crystal	symmetry	system	method	remark	highest-frequency Γ mode without LO–TO splitting [1/cm]	experimental value
Ba2BiSb2	Immm	-	GGA-PBEsol	without LO-TO splitting	126	-
BaSnZnSb2	Cmc21, #36	under an applied pressure of 1 GPa	r²SCAN	without LO-TO splitting	155	-
BaIn2O2	I41/amd	-	GGA-PBEsol	without LO-TO splitting	414	-
Ni6In5Sn	R32, #155	under +2.25% shear between [0001] and [1-100]	GGA-PBEsol	without LO-TO splitting	235	-
SrSnP2O8	P-3, #147	-	SevenNet-l3i5 (machine-learned potential)	without LO-TO splitting	1119	-
PbGe8Si3	P3m1	-	PET-OMAD-S (machine-learned potential)	without LO-TO splitting	377	-
Al5N2P2Sb	R3m	-	PET-OMat-S (machine-learned potential)	without LO-TO splitting	693	-
GeSi2	I41/amd	at 1.5 GPa	r²SCAN	without LO-TO splitting	499	-
Li2O	Pnma	-	GGA-PBEsol	without LO-TO splitting	668	Li2O (antifluorite, Fm-3m): highest zone-centre phonon 520 cm⁻¹ (powder, Raman spectroscopy)
Sc2InAlN4	R-3m, #166	-	PET-OMAD-S (machine-learned potential)	without LO-TO splitting	666	-
CsAuSe2O8	P-1	-	r²SCAN	without LO-TO splitting	968	-
BaO	P63mc, #186	-	rVV10	without LO-TO splitting	356	BaO (Fm-3m): highest zone-centre phonon 146 cm⁻¹ (infrared TO mode)
HfRuNiAl	F-43m	-	HSE	without LO-TO splitting	280	-
Ga4N3As	P3m1	-	r²SCAN	without LO-TO splitting	648	-
Fe2Co	P-3m1, #164	(0001) plane strained biaxially by +3%	GGA-PBEsol	without LO-TO splitting	295	-
HfZr2Co6Sn3	Immm, #71	-	GGA-PBEsol	without LO-TO splitting	233	-
monoclinic AlNbO4	C2/m, #12	under uniaxial strain of +3% in the [010] direction, other dimensions fixed	r²SCAN	without LO-TO splitting	919	-
Tl3In2I5	C2/m	-	PET-MAD-S 1.6 (machine-learned potential)	without LO-TO splitting	74	-
Ge2BiSbSe5	Cm, #8	-	SevenNet-0 (machine-learned potential)	without LO-TO splitting	175	-
CdGa2O4	P-42m, #111	-	DFT-LDA	without LO-TO splitting	716	-
SrAgSi	P63/mmc, #194	using the SrCuSi cell parameters	HISS	without LO-TO splitting	372	-
YClBr2	C2/m	+0.75% biaxial strain in the (001) plane	r2SCAN+D3(BJ)	without LO-TO splitting	260	-
Fr2NaBiH2F4	I4/mmm, #139	-	r2SCAN+D3(BJ)	without LO-TO splitting	1215	-
Mg2CuGa3	Pmm2, #25	-	PET-OMat-S (machine-learned potential)	without LO-TO splitting	240	-